First-principles data

Measurements on CuNbO3 (C2/m) find a band gap of 1.89 eV (powder, diffuse reflectance). With HSE06, we obtain for CuNbO3 in R3c, rhombohedral a calculated energy band gap of 1.71 eV. With r2SCAN+rVV10 with independent particles and HSE06's gap, at long wavelengths, we obtain for NbO(PO4) in P4/n a long-wavelength birefringence in the independent-particle approximation of 0.104 and an independent-particle refractive index in the long-wavelength limit of 1.95. With r2SCAN, we obtain for MgPdZn2 in Fm-3m, cubic a width of the spectral range with hyperbolic behavior of 0.00 eV, a C* of 22, a L* of 75, an a* of 22, a colour coordinate b* of 0.00 and a lowest of the three principal plasma energies of 8.56 eV. In the lab, AgGaTe2 (I-42d) shows an electronic permittivity of 11.86 (chalcopyrite, in the basal plane). Calculations on chalcopyrite silver gallium telluride (gap: HSE06, wavelength: 589, thickness: 500) with r2SCAN+rVV10 with independent particles and HSE06's gap yield an ε∞ (IPA) of 9.23. With r2SCAN+rVV10, we obtain for PdZrSe2S2 in R-3m, rhombohedral (no spin) a mean atomic volume of 22.8 Å^3/atom. Calculations on Tl2CdBr8 in P-3, trigonal with HSE06 yield a calculated minimum direct band gap of 2.13 eV. With r2SCAN+rVV10, we obtain for Rb2SeCl4 in P4/mmm, tetragonal a calculated minimum direct band gap of 2.01 eV. With r2SCAN, we obtain for Ta2Se in P4/nmm a magnetic moment per atom of 0.00 Bohr magnetons per atom.